Calculations on Mg₂GeO₄ (space group P3̄m1) with PBEsol yield a lowest optical phonon at the zone centre (negative if imaginary) of 121.5 cm⁻¹, a mean electronic relative permittivity of 3.212, a long-wavelength refractive index (mean over directions) of 1.792 and a birefringence (extraordinary less ordinary index) of 0.070. In the lab, Mg2GeO4 (Fd-3m) shows a refractive index of 1.769 (powder, at 589 nm, grain immersion in white light).

Calculations on Ca₂BiSbO₆ (space group R3̄) (at 2 GPa) with PBEsol yield a lowest optical phonon at the zone centre (negative if imaginary) of 123.0 cm⁻¹, a mean electronic relative permittivity of 4.966, a long-wavelength refractive index (mean over directions) of 2.228 and a birefringence (extraordinary less ordinary index) of -0.119.

With PET-OMat-S (machine-learned potential), we obtain for Cu2NiPbO4 (space group P2/m) (remark: not the ground state) a lowest optical phonon at the zone centre (negative if imaginary) of 66.92 cm⁻¹.

Calculations on YGa₄AlN₆ (space group P3m1) with r²SCAN yield a lowest optical phonon at the zone centre (negative if imaginary) of 34.39 cm⁻¹, a mean electronic relative permittivity of 5.681, a long-wavelength refractive index (mean over directions) of 2.384 and a birefringence (extraordinary less ordinary index) of -0.071.

With HSE06+D3(BJ), we obtain for HfSnPtSe₆ (space group R3) (at 1.5 GPa) a lowest optical phonon at the zone centre (negative if imaginary) of 21.72 cm⁻¹.

With MACE-MPA-0 (machine-learned potential), we obtain for Ba2Pd3 (space group Immm) a lowest optical phonon at the zone centre (negative if imaginary) of 59.95 cm⁻¹.

Calculations on B₅N₂As₂Sb (space group R3m) with PBEsol yield a lowest optical phonon at the zone centre (negative if imaginary) of 68.64 cm⁻¹.

Calculations on Ca2LaNbO6 (space group C2/m) with r²SCAN yield a lowest optical phonon at the zone centre (negative if imaginary) of -56.22 cm⁻¹, a mean electronic relative permittivity of 4.324 and a long-wavelength refractive index (mean over directions) of 2.079.

Calculations on NbAg4 (space group I4/m) (-2% biaxial strain in the (001) plane) with r²SCAN yield a lowest optical phonon at the zone centre (negative if imaginary) of 115.4 cm⁻¹.

With PBEsol, we obtain for MoRu₇ (space group Cmm2) a lowest optical phonon at the zone centre (negative if imaginary) of 130.3 cm⁻¹, an electron-phonon coupling constant λ of 0.477 and an electrons' mean free path at 300 K of 6.167 nm.

Calculations on ZrSn₂ (space group I4/mcm) with vdW-DF2 yield a lowest optical phonon at the zone centre (negative if imaginary) of 48.97 cm⁻¹.

Calculations on Ta₆O (space group C2/m) ((001)-plane biaxial strain: +1.2%) with SevenNet-0 (machine-learned potential) yield a lowest optical phonon at the zone centre (negative if imaginary) of 38.87 cm⁻¹.